| Formula | Symmetry | Case | Method | Result | experiment |
|---|---|---|---|---|---|
| LiInS₂ (lithium indium sulfide) | P3m1 | - | PET-MAD-S 1.6 (machine-learned potential) | C44 11.42 GPa | - |
| intermetallic MgLuIn₃Zn₃ | P4̄m2 | - | PET-OMat-S (machine-learned potential) | C44 13.82 GPa | - |
| AlInGaN3 | I4mm | - | SevenNet-l3i5 (machine-learned potential) | C44 75.74 GPa; Voigt-Reuss-Hill Poisson ratio ν_VRH 0.315; polycrystalline longitudinal sound velocity 6.604 km/s; v_t (polycrystal) 3.433 km/s; Debye temperature (elastic) 509.1 K | - |
| Pt3PdFe3 | R3 | - | EAM (force field) | C44 47.63 GPa; Voigt-Reuss-Hill Poisson ratio ν_VRH 0.387; polycrystalline longitudinal sound velocity 4.373 km/s; v_t (polycrystal) 1.880 km/s; Debye temperature (elastic) 268.4 K | - |
| GaAlNP | P3m1 | - | PET-OMat-S (machine-learned potential) | C44 52.38 GPa | - |
| intermetallic LiZn₂ | P6/mmm | - | PET-OMAD-S (machine-learned potential) | C44 14.41 GPa; Voigt-Reuss-Hill Poisson ratio ν_VRH 0.282; polycrystalline longitudinal sound velocity 4.362 km/s; v_t (polycrystal) 2.404 km/s; Debye temperature (elastic) 328.9 K | - |
| HfTi₃Nb₂N₆ (hafnium titanium niobium nitride) | P4/mmm | - | PET-OMat-S (machine-learned potential) | C44 92.77 GPa; Voigt-Reuss-Hill Poisson ratio ν_VRH 0.289; polycrystalline longitudinal sound velocity 7.533 km/s; v_t (polycrystal) 4.102 km/s; Debye temperature (elastic) 621.6 K | - |
| Ga2PAs | P-4m2 | on the lattice of Al2PAs | SevenNet-l3i5+D3(BJ) (machine-learned potential) | C44 45.59 GPa; Voigt-Reuss-Hill Poisson ratio ν_VRH 0.293; polycrystalline longitudinal sound velocity 4.971 km/s; v_t (polycrystal) 2.691 km/s; Debye temperature (elastic) 322.2 K | - |
| Ga₃As₂Bi | I4̄m2 | on the lattice of Ga3As2Sb | r2SCAN meta-GGA | C44 45.82 GPa; Voigt-Reuss-Hill Poisson ratio ν_VRH 0.272; polycrystalline longitudinal sound velocity 4.333 km/s; v_t (polycrystal) 2.424 km/s; Debye temperature (elastic) 275.8 K | - |
| InGa₃Se₃S | P3m1 | - | PET-OMAD-S+D3(BJ) (machine-learned potential) | C44 13.74 GPa; Voigt-Reuss-Hill Poisson ratio ν_VRH 0.264 | - |
| intermetallic Ag₂PdSn | P4/nmm | - | PET-OMat-S (machine-learned potential) | C44 34.91 GPa | - |
| ZnGeN₂ | P6̄m2 | - | PET-OMAD-S (machine-learned potential) | C44 109.2 GPa | - |
| NaNbS₂ (sodium niobium sulfide) | P6₃/mmc | - | PET-OMat-S (machine-learned potential) | C44 40.32 GPa | - |
| Ag4Se3 | R-3m | - | PET-OMat-S (machine-learned potential) | C44 13.78 GPa | - |
| Sr3MgFe2O6 | P4/mmm | - | PET-OMat-S (machine-learned potential) | C44 38.13 GPa; Voigt-Reuss-Hill Poisson ratio ν_VRH 0.237; polycrystalline longitudinal sound velocity 5.942 km/s; v_t (polycrystal) 3.490 km/s; Debye temperature (elastic) 474.5 K | - |
| intermetallic CoFe₂Ni | P4/mmm | - | MACE-MPA-0 (machine-learned potential) | C44 111.0 GPa | - |
| LaTeCl | P6₃mc | - | PET-MAD-S 1.6+D3(BJ) (machine-learned potential) | C44 19.86 GPa; Voigt-Reuss-Hill Poisson ratio ν_VRH 0.323 | - |
| intermetallic ReNi₄ | I4/m | - | DFT (PBEsol) | C44 178.7 GPa; Voigt-Reuss-Hill Poisson ratio ν_VRH 0.300; polycrystalline longitudinal sound velocity 5.927 km/s; v_t (polycrystal) 3.165 km/s; Debye temperature (elastic) 472.4 K | - |
| CaMg₃O₈ (calcium magnesium oxide) | R3̄ | - | SevenNet-l3i5 (machine-learned potential) | C44 49.36 GPa; Voigt-Reuss-Hill Poisson ratio ν_VRH 0.273; polycrystalline longitudinal sound velocity 7.508 km/s; v_t (polycrystal) 4.198 km/s; Debye temperature (elastic) 633.7 K | - |
| trigonal Te | P3221 | - | DFT (PBEsol) | C44 45.76 GPa; Voigt-Reuss-Hill Poisson ratio ν_VRH 0.234; polycrystalline longitudinal sound velocity 3.195 km/s; v_t (polycrystal) 1.882 km/s; Debye temperature (elastic) 195.5 K | C44 = 30.9 GPa (at room temperature, on a single crystal), Poisson's ratio = 0.33 (hexagonal), longitudinal speed of sound = 2610 m/s, transverse speed of sound = 1.41 km/s (polycrystal, 98% dense, ultrasonic pulse-echo), Debye temperature = 153 K (low temperature limit) |
| ordered ZrS₁.₅Se₀.₅ | P3̄m1 | - | MACE-MPA-0+D3(BJ) (machine-learned potential) | C44 7.02 GPa | - |
| ordered AlP₀.₆As₀.₄ | I4̄m2 | - | PET-OMAD-S+D3(BJ) (machine-learned potential) | C44 51.85 GPa; Voigt-Reuss-Hill Poisson ratio ν_VRH 0.292; H_V (empirical estimate) 5.891 GPa; polycrystalline longitudinal sound velocity 6.647 km/s; v_t (polycrystal) 3.600 km/s; Debye temperature (elastic) 434.7 K | - |
| intermetallic IrSn₂ | Fm3̄m | - | DFT-LDA | C44 33.33 GPa | - |
| intermetallic Ru₂Ir₅Co₅ | P3m1 | - | PET-OMat-S (machine-learned potential) | C44 99.82 GPa; Voigt-Reuss-Hill Poisson ratio ν_VRH 0.275; polycrystalline longitudinal sound velocity 5.167 km/s; v_t (polycrystal) 2.878 km/s; Debye temperature (elastic) 405.0 K | - |
| In3AlP2Sb2 | R3m | - | DFT (PBE) | C44 21.64 GPa; Voigt-Reuss-Hill Poisson ratio ν_VRH 0.290; H_V (empirical estimate) 3.512 GPa; polycrystalline longitudinal sound velocity 4.092 km/s; v_t (polycrystal) 2.226 km/s; Debye temperature (elastic) 238.1 K | - |
| Cs₂CuSbF₆ | P4/mmm | - | SevenNet-0 (machine-learned potential) | C44 11.50 GPa; Voigt-Reuss-Hill Poisson ratio ν_VRH 0.293; polycrystalline longitudinal sound velocity 3.333 km/s; v_t (polycrystal) 1.803 km/s; Debye temperature (elastic) 217.7 K | - |
| β-Sn₃N₄ | P6₃/m | - | MACE-MPA-0 (machine-learned potential) | C44 27.86 GPa | - |
| Pt | Fm-3m | - | optB88-vdW | C44 62.13 GPa | C44 = 76.5 GPa (single crystal, 300 K) |
| ordered Sn₀.₅Ge₀.₂₅Si₀.₂₅ | R3m | - | PET-MAD-S 1.6 (machine-learned potential) | C44 22.42 GPa; Voigt-Reuss-Hill Poisson ratio ν_VRH 0.298; H_V (empirical estimate) 3.504 GPa; polycrystalline longitudinal sound velocity 4.027 km/s; v_t (polycrystal) 2.158 km/s; Debye temperature (elastic) 235.8 K | - |
| VTaC₂ (vanadium tantalum carbide) | P4/mmm | - | SevenNet-l3i5 (machine-learned potential) | C44 105.3 GPa | - |
| intermetallic TiLi₂Al | Fm3̄m | - | RPBE | C44 71.73 GPa; Voigt-Reuss-Hill Poisson ratio ν_VRH 0.193; polycrystalline longitudinal sound velocity 6.996 km/s; v_t (polycrystal) 4.314 km/s; Debye temperature (elastic) 568.7 K | - |
| Al5NP2As2 | R3m | - | PET-OMAD-S (machine-learned potential) | C44 34.09 GPa | - |